Calculated properties

hexagonal LiBaBi (P6₃/mmc, #194) was studied in PBEsol, where its calculated band gap equals 0.43 eV. Within r2SCAN, WC-type MoP (-0.8% uniaxial strain along [0001]) is found to have a calculated band gap of 0.00 eV. Experimentally, unstrained MoP (P-6m2) has a band gap of 0 eV (a metal, no gap). hexagonal GeSiC₂ (P6̄m2, #187) (-3% uniaxial strain along [1-100]) was studied in HSE06, where its calculated band gap equals 2.10 eV. TaAs2 (I4/mmm) was studied in PBE, where its calculated band gap equals 0.00 eV. B1 SrS was studied in PBE, where its calculated band gap equals 2.49 eV. Experimentally, SrS (Fm-3m) has a band gap of 4.1 eV. trigonal HfNbN (P3m1, #156) was studied in PW91, where its calculated band gap equals 0.00 eV. Within RPBE, face-centered cubic Hf is found to have a calculated band gap of 0.00 eV. Experiment gives Hf (hcp, P63/mmc) a band gap of 0 eV (a metal, no gap). Within RPBE, delafossite CuRhO2 (R-3m) is found to have a calculated band gap of 0.73 eV. Experimentally, CuRhO2 (R-3m) has an optical gap of 1.9 eV (roughly, at an unstated temperature, by diffuse reflectance, on a powder). HfSiC2 (P3m1) (on the lattice of TiSiC2) was studied in TPSS, where its calculated band gap equals 1.00 eV. WC-type NbN (P-6m2) (-1% biaxial strain in the (11-20) plane) was studied in PBEsol, where its calculated band gap equals 0.00 eV. As measured, unstrained NbN (δ, cubic, Fm-3m) has a band gap of 0 eV (a metal, no gap). Within HSE06, trigonal Al₂PAs (P3m1, #156) (+3.6% biaxial strain in the (0001) plane) is found to have a calculated band gap of 2.00 eV. Within HSE06@PBE, zinc-blende ZnS (F-43m) (+1.6% biaxial strain in the (001) plane) is found to have a calculated band gap of 3.27 eV. When unstrained ZnS (cubic, F-43m) is measured, the band gap is 3.68 eV (298 K).